Computed values

DFT-PBE gives triclinic W₂VMoSi₈ [P-1, #2] an average volume per atom of 13.5 Å^3/atom.
PBE+D3(BJ) predicts that Ag6LiInS4 [I222] (remark: doubtful: it includes the strain energy of another functional's geometry) has a formation energy from the elements of -0.22 eV/atom.
DFT-PBEsol gives tetragonal LaYSc₂O₆ [I-42m, #121] an average volume per atom of 12.5 Å^3/atom.
rev-vdW-DF2 predicts that hexagonal TaWSe₄ [P-6m2, #187] (at a (0001) biaxial strain of +0.5%) has a cell parameter a of 3.380 Å and a lattice parameter c of 12.91 Å.
DFT (r2SCAN) gives FeRuZnGe [I4/mmm] a magnetic moment of 0.58 Bohr magnetons per atom.
In the lab, ZnO (P63mc) shows a longitudinal speed of sound of 5.96 km/s (Voigt-Reuss-Hill average of measured elastic constants). In the lab, ZnO (wurtzite, P63mc) shows a transverse speed of sound of 2.857 km/s (single crystal, 298 K, Hill average from single-crystal constants, ultrasonic pulse). In the lab, ZnO (zincite, P63mc) shows a Debye temperature of 410 K (polycrystal, 298 K, from elastic constants, 99% dense). PET-OMAD-S+D3(BJ) (machine-learned potential) gives cubic zinc oxide [F-43m, #216] a longitudinal wave velocity of the polycrystalline aggregate of 5.818 km s⁻¹, a polycrystalline shear wave velocity of 2.493 km s⁻¹ and a Debye characteristic temperature from elastic data of 370.7 K.
When SrB6 (Pm-3m) is measured, the band gap is 1.15 eV (cubic hexaboride, single crystal, ARPES). DFT (r2SCAN) gives cubic strontium hexaboride [Pm-3m, #221] a calculated energy band gap of 0.00 eV.
DFT-PBEsol gives orthorhombic SnPbSi₄Ge₆ [C222, #21] a density ρ of 5.057 g/cm³, an average nearest-neighbor distance of 2.463 Å, a cell parameter a of 5.743 Å, a b of 17.40 Å, a lattice parameter c of 5.744 Å and a mean nearest-neighbour (NN) distance of tin for a coordination number of 4 of 2.598 Å.